Crystal & Space group & System & experiment & Method & Remark & Result \\
\hline
GaAlN2 & P4/mmm & +1.5% uniaxial strain along [110], other dimensions held & - & PET-OMat-S (machine-learned potential) & - & energy relative to the unstrained cell 2.041 meV/atom; uniaxial stress, positive in tension 4.725 GPa \\
tetragonal Pb₂TeS & P4/mmm, tetragonal & - & - & HSE06 hybrid DFT & doubtful: it includes the strain energy of another functional's geometry & energy of mixing from PbTe and PbS in the Fm-3m structure 92.98 meV/atom \\
Ba2MgWS6 & Fm-3m & - & - & TPSS & doubtful: it includes the strain energy of another functional's geometry & formation energy -1.30 eV per atom \\
D022 TaAl₃ & I4/mmm, tetragonal & -3.6% isotropic strain within the (110) plane & - & DFT (PBEsol) & - & density of states within about 0.2 eV of the Fermi level 0.134 states/eV per atom; Drude plasma energy (mean over directions) 1.832 eV; resistivity times mean free path, ρλ (mean over directions) 56.47 10⁻¹⁶ Ω m²; energy relative to the unstrained cell 48.57 meV/atom; mean in-plane stress, positive in tension -14.88 GPa \\
c-BAs & - & +1.2% uniaxial strain parallel to [111] & unstrained BAs (F-43m): volume 13.63 Å³/atom (diffraction) & GFN1-xTB (tight binding) & - & volume 13.2 Å³ per atom \\
trigonal Hf₂ZrC₂N & P3m1, trigonal & - & - & DFT (PBEsol) & - & lattice constant a 3.251 Å; lattice constant c 7.953 Å; density 11.09 g/cm³; mean distance to the nearest neighbour 2.279 Å \\
hexagonal La₂O₂S & - & +1.5% isotropic strain within the (0001) plane & - & DFT (PBEsol) & - & hole mass (harmonic mean over directions) 1.762 m_e; energy relative to the unstrained cell 4.721 meV/atom; mean in-plane stress, positive in tension 2.661 GPa \\
wurtzite BP & - & - & BP (zincblende, F-43m): electron mass 0.67 m_e (300 K) & DFT (PBEsol) & - & mean electron effective mass 0.34 electron masses \\
zircon-type LaPO₄ & - & - & LaPO4 (P21/c): shear modulus 58 GPa (polycrystal), Young's modulus 133 GPa (polycrystal) & DFT (PBEsol) & - & shear modulus (Hill average) 37.71 GPa; Young's modulus (Hill average) 102.8 GPa; elastic constant C11 215.1 GPa; elastic constant C12 29.01 GPa; elastic constant C13 91.83 GPa \\
YPS4 & I-4 & - & - & DFT (PBEsol) & without LO-TO splitting & highest zone-center phonon frequency 537 cm⁻¹ \\
cubic BaCl2 & Fm-3m & - & - & DFT (PBEsol) & without LO-TO splitting & highest zone-center phonon frequency 163 cm⁻¹ \\
zincblende CdS & - & -2.25% isotropic strain within the (111) plane & unstrained CdS (phase not stated): electron mass 0.2 m_e (isotropic) & GLLB-SC & - & mean electron effective mass 0.17 electron masses \\
fluorite-type PtIn₂ & - & - & - & r2SCAN meta-GGA & - & density of states within about 0.2 eV of the Fermi level 0.364 states/eV per atom; mean Fermi velocity 11.89 10⁵ m/s; Drude plasma energy (mean over directions) 7.928 eV; resistivity times mean free path, ρλ (mean over directions) 9.595 10⁻¹⁶ Ω m² \\
cubic RhGa₃ & Pm3̄m, cubic & in the RhAl₃ lattice & - & WC & doubtful & mean Fermi velocity 4.641 10⁵ m/s \\
cubic InP & F4̄3m, cubic & +1.5% isotropic strain within the (001) plane & unstrained InP (F-43m): volume 25.41 Å³/atom (diffraction) & GFN1-xTB (tight binding) & - & volume 27.0 Å³ per atom \\
Al2PAs & P3m1 & +2.4% biaxial strain in the (11-20) plane, other dimensions held & - & GW (G0W0@PBE) & - & calculated band gap 2.15 eV \\
rhombohedral CuAl₆ & R3̄, rhombohedral & in the AgAl₆ lattice & - & LDA+SOC & - & density of states within about 0.2 eV of the Fermi level 0.382 states/eV per atom \\
cubic KLi₂Sb & Fm3̄m, cubic & - & - & PET-OMAD-S (machine-learned potential) & - & lowest optical phonon at the zone centre (negative if imaginary) 121.4 cm⁻¹ \\
nickeline (NiAs) & P63/mmc & at 15 GPa & NiAs (niccolite, P63/mmc) at ambient pressure: band gap 0 eV (metallic, no gap) & DFT (PBEsol) & - & calculated band gap 0.00 eV \\
half-Heusler LiInGe & F4̄3m, cubic & - & a = 6.304 Å (MgAgAs type) & DFT (PBEsol) & - & density 5.190 g/cm³; mean distance to the nearest neighbour 2.723 Å; lattice constant a 6.289 Å; mean distance from the Ge site to its 8 nearest neighbours 2.723 Å \\
tetragonal AlBP₂ & P4̄m2, tetragonal & -1.5% isotropic strain within the (110) plane & - & PET-OMat-S (machine-learned potential) & without LO-TO splitting & highest zone-center phonon frequency 676 cm⁻¹ \\
cubic Ca₃SbCl₃ & Pm3̄m, cubic & - & - & DFT (PBEsol) & - & lowest optical phonon at the zone centre (negative if imaginary) 60.70 cm⁻¹; mean electronic relative permittivity 4.769; long-wavelength refractive index (mean over directions) 2.184; birefringence (extraordinary less ordinary index) 0.000 \\
cubic Na₄I₃Br & Pm3̄m, cubic & - & - & DFT (PBEsol) & - & transverse speed of sound in a polycrystal 1.620 km/s; elastic Debye temperature 170.2 K \\
alpha-quartz SiO₂ & - & +0.5% isotropic strain within the (0001) plane & unstrained SiO2 (P3221): volume 12.55 Å³/atom (diffraction) & non-SCC DFTB (tight binding) & - & volume 12.4 Å³ per atom \\